PBEsol predicts that ordered Li2RhAl0.75Ga0.25 [P-43m, No. 215] has a computed bandgap energy of 0.00 eV. LDA+SOC predicts that Al2SeSCl2 [Pm, No. 6] has a computed bandgap energy of 3.29 eV. AM05 predicts that the (100) surface of HgZn2SSe2 [I-4m2] (6.0 Å film) has a computed bandgap energy of 1.49 eV. HSE06 gives Ag2Cu3 [P4/nmm] a computed bandgap energy of 0.00 eV. WC gives Mg3STe2 [Imm2] a computed bandgap energy of 1.98 eV. HSE06 predicts that a CaPd4Bi2(100) slab [P42/mnm, No. 136] (12.0 Å slab) has a computed bandgap energy of 0.00 eV. r2SCAN gives Sc2PtRh7In6 [Pm, No. 6] a computed bandgap energy of 0.00 eV. BEEF-vdW predicts that SrPtAs2 [Cmcm, No. 63] has a computed bandgap energy of 0.00 eV. PBEsol predicts that the (11-20) surface of NiAgCu4Al2 [R3m] (8.3 Å film) has a computed bandgap energy of 0.00 eV. HSE12s+SOC gives a (11-20) thin film of TiTaZnC (ca. 9 Å thick, in the ordered crystal's own setting, outermost Ti sites occupied by Hf) a computed bandgap energy of 0.00 eV. HSE06 predicts that ordered Ba1.5Sr0.5SH2 [Cm, No. 8] has a computed bandgap energy of 2.92 eV. rVV10 gives a sheet of Mg2VI6 [C2/m] (2 layers) a computed bandgap energy of 1.38 eV. WC predicts that an OsGa2(001) slab [Fddd, No. 70] (6.5 Å slab) has a computed bandgap energy of 0.00 eV. LDA gives a ScZr4In5(101) slab [P4/mmm, No. 123] (9.3 Å slab) a computed bandgap energy of 0.00 eV. LDA predicts that a two-dimensional structure of BiSbSe2Te [R3m, No. 160] (1L) has a computed bandgap energy of 0.77 eV. Experimentally, bulk BiSbSe2Te (tetradymite solid solution, R-3m) has a band gap of 0.3 eV (77 K, scanning tunneling spectroscopy). PBEsol+DMFT gives the (110) surface of Sc3Co2Pd [P4/mmm] (8.9 Å film) a computed bandgap energy of 0.00 eV. r2SCAN gives a Ta6Mo5Co(001) slab [Immm, No. 71] (13.5 Å slab) a computed bandgap energy of 0.00 eV. sX-LDA predicts that a tin disulfide(110) slab [I-42d, No. 122] (6.1 Å slab) has a computed bandgap energy of 1.74 eV. When SnS2 (P-3m1) is measured, the band gap is 2.22 eV (single crystal, n-type, grown by chlorine vapor transport). r2SCAN gives a (110) thin film of La5CS4 (~13 Å thick ({210} of the parent cubic lattice), outermost La replaced by Gd) a computed bandgap energy of 0.00 eV. LDA gives rock-salt uranium antimonide a computed bandgap energy of 0.00 eV. In experiments on USb (Fm-3m), the band gap is 0 eV (NaCl type, metallic, no gap). TASK predicts that lithium orthotantalate [I-43m, No. 217] has a computed bandgap energy of 5.74 eV. Experimentally, Li3TaO4 (alloy, Fm-3m) has a band gap of 4.65 eV. r2SCAN+D3(BJ)-ATM predicts that an ordered Mg0.5Cd0.5Se0.75Te0.25(11-20) slab [R3m, No. 160] (8.7 Å slab) has a computed bandgap energy of 2.19 eV. HSE06 gives Ti3Si2 [P4/mbm, No. 127] a computed bandgap energy of 0.00 eV. optB88-vdW gives ordered Ba0.5Ca0.5Mn2Bi2 [Pm, No. 6] (remark: not the ground state) a computed bandgap energy of 0.00 eV. HSE06 gives LiAg4Cu [Amm2] a computed bandgap energy of 0.00 eV. HSE06 gives a (100) thin film of LaAg2Zn2 (ca. 8 Å thick, in the ordered crystal's own setting, outermost Ag sites occupied by Au) a computed bandgap energy of 0.00 eV. PBEsol predicts that a LaPdCuSn2(010) slab [P21/m, No. 11] (13.4 Å slab) has a computed bandgap energy of 0.00 eV. HSEsol gives an Au2AgZn4(10-11) slab [R-3m, No. 166] (7.4 Å slab) a computed bandgap energy of 0.00 eV. rVV10 gives ZrReSe4 [C2/m, No. 12] a computed bandgap energy of 0.00 eV. PBEsol gives the (10-10) surface of BaTiV2O8 [P-3m1] (14.3 Å film) a computed bandgap energy of 2.21 eV. BEEF-vdW predicts that a dihafnium sulfide(11-20) slab [P63/mmc, No. 194] (5.0 Å slab) has a computed bandgap energy of 0.00 eV. MS-PBEl gives the (110) surface of Hf2ZnIn [P4/mmm] (4.3 Å film) a computed bandgap energy of 0.00 eV.